compound & space group & method & remark & result & expt. \\
\hline
Cs$_{3}$Zr$_{2}$P$_{5}$S$_{18}$ & Cc & r2SCAN+rVV10 shifted to the HSE06 gap & - & index of refraction for 589 nm light polarized perpendicular to the bc-plane 2.25; refractive index n$_{b}$ at 589 nm 2.26; c-axis refractive index at 589 nm 2.40 & - \\
CaSc$_{3}$Zr$_{2}$N$_{6}$ & C2/m & r2SCAN meta-GGA & - & CIELAB lightness L* 53; colour parameter a* -7; b* -10; metric chroma C*$_{ab}$ 12 & - \\
SrBi$_{2}$ScO$_{6}$ & R3 & r2SCAN meta-GGA & - & electric field gradient V$_{zz}$ at Sr 6.25 ×10²¹ V/m²; Sr-site field-gradient asymmetry parameter 0.00; absolute value of eQV_zz/h at the strontium nucleus 46.1 MHz; highest-frequency Sr NQR line 7.68 MHz; electric field gradient V$_{zz}$ at Sc 1.63 ×10²¹ V/m²; Sc-site field-gradient asymmetry parameter 0.00 & - \\
TiIrPt2 & P4/mmm & r2SCAN meta-GGA & - & abs. cross section per particle volume (small sphere in water, 400–700 nm) 5.9 μm²/μm³; abs. cross section per particle volume (small sphere in water, 700–1350 nm) 2.7 μm²/μm³ & - \\
YNiAl$_{4}$ & Cmcm & r2SCAN meta-GGA & - & heat of formation -0.58 eV per atom & formation enthalpy -327 kJ/mol (high-temperature direct synthesis calorimetry) \\
NpI4 & C2/c & r2SCAN+rVV10 shifted to the HSE06 gap & - & refractive index n at 33° from [100] (λ = 589 nm) 2.41; refractive index n at 6° from [010] (λ = 589 nm) 2.59; n at 589 nm along the indicatrix axis 34° from the crystallographic c axis 2.72 & - \\
SrIrSi & P4/nmm & r2SCAN+rVV10 & - & shear modulus of elasticity 38.2 GPa; Young's modulus E 89.1 GPa; Poisson ratio (ν) 0.17; calculated density 7.09 g/cc; bulk modulus −V(∂P/∂V) 26.2 GPa; elastic anisotropy (universal index) 4.7 & - \\
HfTa$_{4}$Nb$_{3}$ & P4/mmm & r2SCAN meta-GGA & - & number of electrons in occupied 5d states per Hf atom 3.1; band center ε_5d − E$_{F}$ of occupied Hf states -1.69 eV; number of electrons in occupied 5d states per Ta atom 4.0; band center ε_5d − E$_{F}$ of occupied Ta states -1.61 eV; number of electrons in occupied 4d states per Nb atom 4.3; band center ε_4d − E$_{F}$ of occupied Nb states -1.69 eV & - \\
Nb2MnAl3 & P63/mmc & r2SCAN meta-GGA & - & electric field gradient V$_{zz}$ at Nb 1.35 ×10²¹ V/m²; Nb-site field-gradient asymmetry parameter 0.84; absolute value of eQV_zz/h at the niobium nucleus 10.4 MHz; highest-frequency Nb NQR line 1.63 MHz; electric field gradient V$_{zz}$ at Mn 1.71 ×10²¹ V/m²; Mn-site field-gradient asymmetry parameter 0.18 & - \\
Ta$_{3}$Mo$_{2}$B$_{6}$ & Cmmm & r2SCAN meta-GGA & metallic, and in good metals electrons carry most of the heat & Pugh's ductility index (B/G) 1.52; longitudinal wave velocity 7.09 km/s; shear wave velocity 4.20 km/s; average sound velocity 4.65 km/s; Debye characteristic temperature 637 K; theoretical minimum κ$_{L}$ 1.8 W/m-K & - \\
Rb$_{2}$LiTiCl$_{6}$ & C2/m & r2SCAN+U+rVV10 & - & Neel temperature 0.81 K; mean-field estimate of the ordering temperature 1.2 K; paramagnetic Curie–Weiss temperature -1.5 K; magnon band width 0.72 meV; maximum magnon velocity v$_{max}$ 0.52 km/s; lowest spin-wave speed c$_{min}$ 0.15 km/s & - \\
La$_{4}$Pd$_{2}$Sn$_{5}$ & C2/m & r2SCAN meta-GGA & metallic, and in good metals electrons carry most of the heat & Pugh's ductility index (B/G) 2.02; longitudinal wave velocity 3.88 km/s; shear wave velocity 2.12 km/s; average sound velocity 2.36 km/s; Debye characteristic temperature 233 K; theoretical minimum κ$_{L}$ 0.50 W/m-K & - \\
Cs$_{3}$Re$_{2}$SF$_{10}$ & I4/mmm & HSE06 hybrid DFT & - & calculated minimum direct band gap 1.66 eV & - \\
SrCaNi & P2$_{1}$/m & r2SCAN+rVV10 & - & atomic volume 33.3 Å3/atom & - \\
La$_{4}$AgAu$_{3}$ & Pmm2 & r2SCAN meta-GGA & - & unscreened free-electron (Drude) plasma energy 3.71 eV; lowest principal unscreened plasma frequency 3.46 eV; first (lowest) plasmon energy 10.40 eV; −ε′/ε″ (633 nm) 0.80; absorptance averaged over the solar spectrum in the opaque limit 38 %; T$_{lum}$ (film thickness 10 nm) 43 % & - \\
SrCu2Au10 & Fmmm & r2SCAN meta-GGA & - & unscreened free-electron (Drude) plasma energy 5.11 eV; lowest principal unscreened plasma frequency 4.94 eV; −ε′/ε″ (633 nm) 1.0; absorptance averaged over the solar spectrum in the opaque limit 30 %; T$_{lum}$ (film thickness 10 nm) 39 %; width of the hyperbolic region 0.00 eV & - \\